Calculated properties

compound  space group  case  theory  remark  result  experiment
GaAlAsBi  R3m, rhombohedral  -0.5% (11-20) biaxial strain  PBE  -  cell length c 21.08 Å; volumetric mass density 5.588 g/cm^3; average nearest-neighbor distance ⟨d_NN⟩ 2.560 Å; minimum first-shell distance around Al 2.477 Å; d_max from Al to its first coordination shell 2.702 Å; ε_zz (z normal to the (11-20) plane) 0.345 %  -
In6Te2Se3S  Cm  -  r²SCAN+D3(BJ)  -  harmonic average of the effective mass of holes over crystal directions 0.255 mₑ  -
ordered GeS0.25Se0.75  Pm, monoclinic  -  LDA  doubtful: it includes the strain energy of another functional's geometry  formation enthalpy -0.24 eV atom⁻¹  -
Ge2SSe3  C2  -  SevenNet-0 (machine-learned potential)  -  formation enthalpy -0.29 eV atom⁻¹  -
ordered Sn0.25Si0.25Ge0.5  P-4m2, tetragonal  +1.2% [001] uniaxial strain  PET-MAD-S 1.6 (machine-learned potential)  without LO-TO splitting  maximum zone-center phonon frequency (no LO-TO splitting) 376 cm⁻¹  -
In2NP  P-4m2  -  HSE06  -  calculated band-gap energy 0.00 eV  -
EuRh4B4  P42/nmc  -  PBE+U  -  volume per atom 12.0 A^3/atom  -
PdTe2  P-3m1, trigonal  -1% (0001) biaxial strain  PET-OMAD-S (machine-learned potential)  -  lowest zone-center optical phonon frequency (negative if imaginary) 72.84 cm⁻¹  -
ordered In0.2Ga0.8P0.4Sb0.6  R3m, rhombohedral  +1.5% (0001) biaxial strain  PBEsol  -  volume per atom 26.8 A^3/atom  -
AgZr2  I4/mmm, tetragonal  -  r2SCAN  without LO-TO splitting  maximum zone-center phonon frequency (no LO-TO splitting) 207 cm⁻¹  -
CdTiO2Se  P4/mmm, tetragonal  -  PET-OMat-S (machine-learned potential)  -  volume per atom 16.2 A^3/atom  -
ordered In0.5Al0.5P0.5Sb0.5  Pmm2, orthorhombic  under +3% shear between [010] and [100]  PBE  -  ΔE vs. the undeformed cell 1.607 meV atom⁻¹; shear stress 0.618 GPa  -
Ti4Ni3P8  P-4m2  -1.6% biaxial strain in the (001) plane  PBE  -  ε_zz (z normal to the (001) plane) 1.599 %  -
Hf2S  P6_3/mmc, hexagonal  4 GPa  PBE  -  ΔV/V -2.804 %  -
TaVS5  Pm, monoclinic  -  PBE  -  minimum first-shell distance around Ta 2.388 Å; d_max from Ta to its first coordination shell 2.552 Å  -
HfV5CN5  P3m1, trigonal  -3.6% (0001) biaxial strain  GFN1-xTB (tight binding)  doubtful: it relaxed to a cell whose proportions differ from the given one's by over 8%  volume per atom 8.4 A^3/atom  -
cotunnite (PbCl2)  Pnma  +0.75% biaxial strain in the (010) plane  PBEsol  doubtful  effective mass of electrons 0.58 mₑ  -
ScPO4  I-4, tetragonal  -  MACE-MPA-0 (machine-learned potential)  -  second-order elastic constant C11 38.17 GPa; second-order elastic constant C12 -9.93 GPa; second-order elastic constant C13 7.89 GPa; second-order elastic constant C33 35.78 GPa; second-order elastic constant C44 -0.17 GPa  -
Cs4As3Cl3  Cm, monoclinic  -  LAK  doubtful  harmonic average of the effective mass of holes over crystal directions 6.115 mₑ  -
TaMoSe4  -  freestanding sheet, uniaxial ΔL/L_0 = -2% along the in-plane direction orthogonal to a shortest lattice vector  r2SCAN  -  D(E) averaged from about 0.2 eV below to about 0.2 eV above E_F 0.490 states/eV per atom; ΔE vs. the undeformed cell 4.534 meV atom⁻¹; in-plane uniaxial stress (+ tensile, − compressive) -2.014 N/m  -
Hf2Zr2TiN5  I4mm  -  PET-OMAD-S (machine-learned potential)  -  bulk elastic modulus 247 GPa  -
Ta2NbPAs2  Pm  -  vdW-DF-cx  -  D(E) averaged from about 0.2 eV below to about 0.2 eV above E_F 0.419 states/eV per atom  -
tetragonal BaSnF4  -  +1% [110] uniaxial strain  PBE+D3(BJ)  -  volume per atom 17.6 A^3/atom  -
rocksalt ZrN  -  -  PBE  -  volumetric mass density 7.255 g/cm^3; unit cell dimension a 4.584 Å  density 7290 kg/m³, or 7.29 g/cm³ (theoretical, fully dense), a = 4.578 Å
Co2PtNi  R3m, rhombohedral  -  MACE-MPA-0 (machine-learned potential)  -  Voigt–Reuss–Hill shear modulus 97.83 GPa; Young's modulus (Voigt–Reuss–Hill average) 253.9 GPa; second-order elastic constant C11 377.4 GPa; second-order elastic constant C12 153.6 GPa; second-order elastic constant C13 119.5 GPa; second-order elastic constant C33 346.3 GPa  -
ordered MoS0.5Se1.5  P3m1, trigonal  -  PET-OMAD-S (machine-learned potential)  doubtful: it includes the strain energy of another functional's geometry  formation enthalpy -0.77 eV atom⁻¹  -
ordered In0.75Ga0.25Se  P3m1, trigonal  +1% (10-10) biaxial strain  PBE+D3(BJ)  -  cell length c 16.64 Å; volumetric mass density 5.322 g/cm^3; average nearest-neighbor distance ⟨d_NN⟩ 2.616 Å; minimum first-shell distance around Ga 2.535 Å; d_max from Ga to its first coordination shell 2.632 Å; ε_zz (z normal to the (10-10) plane) -0.477 %  -
GaAs  F-43m, cubic  constrained to the GaP lattice  WC  -  effective mass of electrons 0.30 mₑ  unstrained GaAs (zincblende, F-43m): electron mass 0.07 m_e
CoRuSn4  P4/mmm  -  RPBE  -  formation enthalpy 0.08 eV atom⁻¹  -
Cd3STe2  Cm, monoclinic  +2.4% biaxial strain parallel to (001), zero out-of-plane strain  r2SCAN  -  effective mass of electrons 0.09 mₑ  -
HfTi2Nb2N5  R3m, rhombohedral  -1% [11-20] uniaxial strain  SevenNet-0 (machine-learned potential)  -  ΔE vs. the undeformed cell 0.594 meV atom⁻¹; uniaxial stress (+ tensile, − compressive) -1.781 GPa  -
Ba2GaTaO6  P4/mmm, tetragonal  -  r2SCAN  doubtful  effective mass of electrons 0.45 mₑ  -